First-principles data

According to LDA, Mn3GeSn2 in P6/mmm (spins alternating (0001) planes) has a calculated Eg of 0.00 eV.
According to HSE06, HgZn2Te3 in Cm (Imm2 order) has an E − E(Cc ordering) of 0.577 meV per atom.
At the PBEsol level, cubic GaMnMo4Se8 in F-43m (-3% biaxial strain in the (111) plane, other dimensions held) shows an electronic DOS in a window of about ±0.4 eV centered on the Fermi energy of 0.455 states/eV per atom, a near-EF spin polarization of -61.82 %, a highest spin moment of any atom of 2.382 μB, a strain energy per atom of 26.05 meV per atom and a mean biaxial stress (tension positive) of -7.494 GPa.
According to TASK, trigonal HfMnSb2 in P-3m1 has a net magnetization of 1.13 μ_B/atom.
At the HSE06 level, Fe2NiB in I-4 (+3% uniaxial strain along [100]) shows a net magnetization of 1.56 μ_B/atom.
According to PBEsol, FeAsO4 in C2 (on the lattice of FePO4) (remark: doubtful) has a harmonic average of the effective mass of holes over crystal directions of 4.514 m0.
According to PBEsol, tetragonal SnMgTe2 in P4/nmm (remark: doubtful) has a RI at 589 nm of 4.014.
According to vdW-DF-cx, an atomically thin sheet of Ga2TeSe (remark: doubtful) has an ionisation energy of 5.45 eV.
According to SevenNet-l3i5 (machine-learned potential), orthorhombic CdMgS2 in Pmc21 has a cell volume per atom of 24.6 Å³/atom.
According to PET-OMat-S (machine-learned potential), trigonal InBP2 in P3m1 (+0.75% biaxial strain in the (0001) plane) has a cell volume per atom of 18.3 Å³/atom.
At the r2SCAN+D3(BJ) level, monoclinic Mo2TiS6 in Cm (-2% biaxial strain in the (100) plane) shows a cell volume per atom of 17.7 Å³/atom.
At the AM05 level, trigonal Cd4S2SeTe in P3m1 (-2% uniaxial strain along [0001]) (remark: doubtful: the gap is so narrow that the bands may be crossed or inverted) shows a calculated direct band gap of 0.116 eV.
At the WC level, an atomically thin sheet of GaInSSe shows an electron affinity χ of 3.64 eV.
According to PBEsol+SOC, monoclinic Co2Cu2Al3 in C2/m has an electronic DOS in a window of about ±0.2 eV centered on the Fermi energy of 0.627 states/eV per atom.
At the r2SCAN level, ZrTiZnGa in I-4m2 (-2.4% biaxial strain in the (001) plane) shows a cell volume per atom of 16.6 Å³/atom.
According to PET-OMat-S (machine-learned potential), hexagonal Ni3Ge in P63/mmc has a cell volume per atom of 11.4 Å³/atom.
At the PBEsol level, NbRh5 in Cmmm (-1.6% biaxial strain in the (010) plane) shows a cell volume per atom of 13.8 Å³/atom.
At the MACE-MPA-0 (machine-learned potential) level, tetragonal GaCoCu2Se4 in I-42m shows an elastic constant C44 of 28.97 GPa, a νH of 0.352, a polycrystalline longitudinal elastic wave velocity vl of 3.969 km s⁻¹, a S-wave velocity of the polycrystalline material of 1.894 km s⁻¹ and a ΘD (elastic) of 227.6 K.
According to r2SCAN0, monoclinic Bi2HfBaO8 in C2/m has a calculated direct band gap of 3.175 eV.
According to OFR2, Cu3Au-type Ni3Pt (spins ferromagnetic) has a cell volume per atom of 11.7 Å³/atom.
At the HSE06 level, Hg2SnSiP4 in Aem2 (remark: doubtful: it includes the strain energy of another functional's geometry) shows an E − E(I-4 ordering) of 27.75 meV per atom.
At the r2SCAN0 level, trigonal Ba3OS2 in P-3m1 (P3m1 order with 17% unlike pairs) shows a calculated Eg of 3.93 eV.
When PtCo (P4/mmm) is measured, the ordered moment is 1.7 μB (for Co, on a powder). At the r2SCAN-L level, orthorhombic PtCo in Pmma (at 20 GPa) shows an electronic DOS in a window of about ±0.2 eV centered on the Fermi energy of 0.930 states/eV per atom, an average electron speed at the Fermi level of 3.477 10⁵ m/s, a near-EF spin polarization of -61.54 % and a highest spin moment of any atom of 1.870 μB.
At the TM level, rhombohedral Cr2MnGeSe6 in R3 shows a net magnetization of 0.93 μ_B/atom.
According to optB86b-vdW, monoclinic SiH2Br2 in C2/c has a calculated direct band gap of 4.897 eV.
At the PBEsol level, orthorhombic Ti5C4N in Immm (+2.25% biaxial strain in the (010) plane) shows a cell volume per atom of 10.1 Å³/atom.
At the rVV10 level, CaBi4O6Br2 in I4/mmm shows a K0 of 48 GPa.
At the PBEsol level, cubic WCoPb2O6 shows a cell volume per atom of 12.4 Å³/atom.
At the M06 level, ScIn3S6 in R-3 shows a calculated direct band gap of 2.637 eV.
At the HISS level, monoclinic Cu3Ir4Fe2 in C2/m shows an electronic DOS in a window of about ±0.2 eV centered on the Fermi energy of 0.388 states/eV per atom, a near-EF spin polarization of -30.74 % and a highest spin moment of any atom of 3.514 μB.
According to PBEsol, CsCl-type LaMg has an electronic DOS in a window of about ±0.2 eV centered on the Fermi energy of 0.982 states/eV per atom, an average electron speed at the Fermi level of 3.738 10⁵ m/s, a G_Hill of 20.97 GPa, a Young's modulus E in the Hill approximation of 52.91 GPa, an elastic constant C11 of 47.81 GPa and an elastic constant C12 of 31.53 GPa.
According to HSE06, tetragonal Sr2Cs2PAs in P4mm has a K0 of 19 GPa.